Simulation summary

Q: What does PET-OMat-S (machine-learned potential) give for Fe6AlSi5 (Immm)?
A: The bulk modulus is 231 GPa.

Task: estimate the hybrid DFT (HSE06) result for CaCu2Al2 (I4/mmm).
Answer: density of states within about 0.4 eV of the Fermi level 0.388 states/eV per atom

Q: What does DFT (r2SCAN) give for BaSr₂Zn intermetallic (#99)?
A: The lattice constant a is 4.101 Å and the lattice constant c is 10.54 Å.

Task: estimate the DFT (r2SCAN) result for TiNbMo₂ intermetallic (#225).
Answer: volume 16.2 Å³/atom

Q: What does hybrid DFT (HSE06) give for Sc₂Pd₂Sn intermetallic (#127)?
A: The volume is 19.0 Å³/atom.

Q: What does DFT (LDA) give for a neutral vacant S site (site 4 of 8) in mercury zinc sulfide (HgZn₃S₄) (#160) (vs. pure elements, 48 atoms/cell) (remark: doubtful: it includes the strain energy of another functional's geometry)?
A: The formation energy is 4.63 eV.

Task: estimate the DFT (PBEsol) result for a neutral vacant Li site in sodium lithium manganese sulfide (NaLiMnS₂) (#1) (vs. pure elements, 30 atoms/cell) (remark: doubtful: it relaxed to a cell whose proportions differ from the given one's by over 8%).
Answer: formation energy 2.71 eV

Task: estimate the DFT (PBEsol) result for a neutral Rh vacancy (next to 4 Co and 8 Rh) in FeRh4Co (Pmmm) (48-atom cell, from the pure elements) (remark: doubtful).
Answer: formation energy 2.00 eV

Task: estimate the hybrid DFT (HSE06) result for Zr8CuNiGa2 (P422).
Answer: volume 19.6 Å³/atom

Task: estimate the OFR2 result for an Ag-on-Rh substitution in La₅Rh₂Au intermetallic (#69) (site fraction 1/8).
Answer: density of states within about 0.4 eV of the Fermi level 1.069 states/eV per atom

Q: What does DFT (PBEsol) give for a C-on-N substitution (site 1 of 5) in InAl₅N₅As (#156) (site fraction 1/15) (remark: doubtful)?
A: The substitution energy is 2.05 eV.

Task: estimate the DFT (PBEsol) result for Co₄CuPt₃Ni₆ intermetallic (#1).
Answer: magnetic moment 0.84 μB/atom

Task: estimate the DFT (PBEsol) result for the (101̄1) surface of lithium calcium silver arsenide (Li₂CaAg₂As₂) (#166) (d_slab = 11.2 Å).
Answer: ionization potential 3.53 eV

Q: What does hybrid DFT (HSE06) give for the neutral N interstitial in Nb₈Mn intermetallic (#139) (27-atom supercell, Mn-rich conditions) (remark: doubtful: it includes the strain energy of another functional's geometry)?
A: The formation energy is -2.62 eV.

Q: What does r2SCAN+SOC give for Ga substituting for B (site 4 of 4) in TiNb3B4 (Pmm2) (1 in 16)?
A: The density of states within about 0.4 eV of the Fermi level is 0.287 states/eV per atom.

Q: What does DFT (PBEsol) give for RbSrCl3 (Pnma)?
A: The volume is 32.5 Å³/atom.

Q: What does r2SCAN+D3(BJ) give for neutral Sn on the Pt site in tantalum tin platinum selenide (TaSn₂Pt₂Se₁₀) (#164) (supercell size: 45 atoms)?
A: The mean outward shift of the defect site's first shell of neighbours is 0.166 Å and the largest shift of a host atom is 0.199 Å.

Q: What does DFT (r2SCAN) give for LaRhAsO (#129)?
A: The lattice constant a is 4.112 Å and the lattice constant c is 8.625 Å.
Experimentally, LaRhAsO (P4/nmm) has a = 4.123 Å.

Task: estimate the DFT (r2SCAN) result for a neutral vacant Al site in UPd₂Al₃ intermetallic (#191) (supercell size: 36 atoms) (remark: not the ground state).
Answer: density of states within about 0.4 eV of the Fermi level 0.683 states/eV per atom, spin polarisation near the Fermi level 41.01 %, net spin moment of the cell 14.98 μB and largest spin moment on one atom 2.375 μB

Task: estimate the DFT (r2SCAN) result for the (010) surface of Fe₂CoPt₃ intermetallic (#65) (d_slab = 17.0 Å).
Answer: magnetic moment 1.62 μB/atom

Task: estimate the r2SCAN+rVV10 result for the neutral B interstitial in Ti₃FePd₁₂ intermetallic (#187) (supercell size: 48 atoms).
Answer: density of states within about 0.4 eV of the Fermi level 0.362 states/eV per atom, spin polarisation near the Fermi level -28.62 % and largest spin moment on one atom 3.619 μB

Task: estimate the DFT (r2SCAN) result for a neutral vacant As site (next to 6 Ca and 3 Cu) in calcium copper arsenide (CaCuAs) (#157) (vs. pure elements, 27 atoms/cell).
Answer: formation energy 3.81 eV

Task: estimate the DFT (PBEsol) result for an As-on-S substitution (next to 1 Hf and 2 Zr) in a sheet of hafnium zirconium tantalum sulfide (HfZrTaS₆) (site fraction 1/18) (remark: doubtful).
Answer: work function 5.34 eV

Q: What does optB86b-vdW give for W substituting for Si (site 4 of 5) in 15R-SiC (R3m) (1 in 35)?
A: The computed widest gap near the Fermi level is 1.459 eV and the computed gap between filled and empty levels is 0.223 eV.
Measurements on undoped SiC (15R, R3m) find a band gap of 3.0 eV (indirect).

Task: estimate the DFT (r2SCAN) result for the (101̄0) surface of MgNi₂In intermetallic (#194) (d_slab = 3.7 Å).
Answer: computed band gap 0.00 eV

Task: estimate the WC result for a (010) film of Mg2BN2Br (about 10 Å thick, with Ga for the outermost B).
Answer: electron affinity 2.88 eV

Q: What does DFT (r2SCAN) give for ThSe (Pm-3m)?
A: The formation energy is -1.57 eV/atom.

Q: What does PBEsol+DMFT give for Ti₃MoAl₂ intermetallic (#65)?
A: The largest lasting moment of a d shell in the paramagnet is 0.105 μB, the largest instantaneous moment of a d shell is 1.691 μB and the mass enhancement of the quasiparticles is 1.166.

Task: estimate the vdW-DF2 result for the Ti₂PBi (112̄0) surface (#194) (d_slab = 9.1 Å).
Answer: work function 4.22 eV

Task: estimate the hybrid DFT (HSE06) result for the (100) surface of Rb2AgVSe4 (Fddd) (4.4 Å film).
Answer: electron affinity 3.63 eV

Q: What does DFT (PBEsol) give for the beta-SrCN₂ (101̄0) surface (d_slab = 5.7 Å)?
A: The ionization potential is 3.88 eV.

Q: What does rVV10 give for a nanosheet of WSTe (#51) (1L nanosheet)?
A: The ionization potential is 5.08 eV.